Computed values

Within DFT-PBE, NiAs-type MoN (P63/mmc) (+1% uniaxial strain along [1-100]) is found to have a lattice constant a of 2.878 Å, a lattice constant c of 5.666 Å, a density of 9.043 g/cm³, a mean distance to the nearest neighbour of 2.179 Å, a shortest distance from Mo to its first shell of neighbours of 2.179 Å and a longest distance from Mo to its first shell of neighbours of 2.181 Å. Experiment gives unstrained MoN (hexagonal) a density of 9.2 g/cm³ (298 K).

Within r²SCAN+rVV10, Pb4Sb2S5Te2 (R-3m) (-1.6% uniaxial strain along [1-100]) is found to have a lattice constant a of 4.140 Å, a lattice constant c of 71.70 Å, a density of 6.896 g/cm³, a mean distance to the nearest neighbour of 2.944 Å, a shortest distance from Sb to its first shell of neighbours of 2.917 Å and a longest distance from Sb to its first shell of neighbours of 2.968 Å.

Within SevenNet-0 (machine-learned potential), ZrGeSi2O8 (C2/m, No. 12) is found to have a formation energy of -2.44 eV/atom.

Within DFT-r2SCAN, VBiAl2O6 (R3, No. 146) (cell parameters taken from ScBiAl2O6) is found to have a computed band gap of 0.00 eV.

indium(III) oxide (C2/m, No. 12) was studied in PET-MAD-S 1.6+D3(BJ) (machine-learned potential), where its volume equals 13.1 Å³/atom. Measurements on In2O3 (R-3c) find a volume of 12.61 Å³/atom (diffraction).

Within DFT-PBEsol, cesium silver antimony chloride double perovskite is found to have a volume of 29.5 Å³/atom. Experiment gives Cs2AgSbCl6 (Fm-3m) a volume of 30.32 Å³/atom (213 K, diffraction).

CaTiO3 (Amm2) was studied in DFT-PBE, where its lowest optical phonon at the zone centre (negative if imaginary) equals 29.33 cm⁻¹, its mean electronic relative permittivity equals 5.551 and its long-wavelength refractive index (mean over directions) equals 2.356. As measured, CaTiO3 (perovskite, Pnma) has an electronic permittivity of 6.3 and a refractive index of 2.38 (at 589 nm, single value).

Ag2Cd (I4/mmm, No. 139) ((001) biaxial strain, ε_∥ = +1.5%, ε_⊥ = 0) was studied in WC, where its computed band gap equals 0.00 eV.

Ta2PtCu (P4/mmm, No. 123) was studied in LDA (VWN), where its computed band gap equals 0.00 eV.

titanium dioxide (P42/nmc, No. 137) was studied in SevenNet-0+D3(BJ) (machine-learned potential), where its formation energy equals -3.02 eV/atom. In experiments on TiO2 (TiO2 type), the formation enthalpy is -945 kJ/mol.

MnP-type FeP (Pnma) was studied in DFT-r2SCAN (remark: doubtful: it includes the strain energy of another functional's geometry), where its formation energy equals -0.45 eV/atom. In experiments on it, the formation enthalpy is -0.65 eV/atom (298 K).

Cd4ZnO5 (I4/mmm, No. 139) was studied in MACE-MPA-0 (machine-learned potential), where its formation energy equals -1.17 eV/atom.

Within DFT-r2SCAN, MgZnSn4O10 (Amm2, No. 38) ((001) in-plane biaxial strain of +1%) is found to have a volume of 13.2 Å³/atom.

Within MACE-MPA-0 (machine-learned potential), TaWMo2 (Cmm2) is found to have a formation energy of -0.07 eV/atom.

Within MACE-MPA-0 (machine-learned potential), Ca2AuInO4 (P4/mmm, No. 123) is found to have a volume of 14.5 Å³/atom.

BaCaZr2O6 (Amm2, No. 38) was studied in DFT (LDA), where its mean electron effective mass equals 0.76 m_e.

Within SevenNet-l3i5 (machine-learned potential), VSiCSn (P3m1) is found to have a lowest optical phonon at the zone centre (negative if imaginary) of 63.03 cm⁻¹.

TaNiH (Amm2) was studied in DFT-PBEsol, where its density of states within about 0.2 eV of the Fermi level equals 0.672 states/eV per atom and its mean Fermi velocity equals 4.373 10⁵ m/s.

Within DFT-PBE, BaCaMoWO8 (I-4) (remark: doubtful) is found to have a hole mass (harmonic mean over directions) of 2.591 m_e.

Within DFT-PBEsol, Ti3Nb2N5 (R-3m, No. 166) ((10-10) in-plane biaxial strain of +0.8%) is found to have a computed band gap of 0.00 eV.

AgVTe2 (R-3m, No. 166) was studied in RPBE (remark: not the ground state), where its computed band gap equals 0.00 eV.

CdAgPO4 (Cmcm, No. 63) ((001) in-plane biaxial strain of -1%) was studied in DFT-PBE (remark: doubtful), where its hole mass (harmonic mean over directions) equals 1.601 m_e.

Sb4Se3Te3 (Pmn21, No. 31) ((010) in-plane biaxial strain of -1%) was studied in DFT (LDA) (remark: doubtful: the gap is so narrow that the bands may be inverted), where its hole mass (harmonic mean over directions) equals 0.797 m_e.

Within DFT-PBE, CoAg2Al (P3m1, No. 156) (spins antiparallel between neighbouring (0001) planes) is found to have a volume of 15.4 Å³/atom.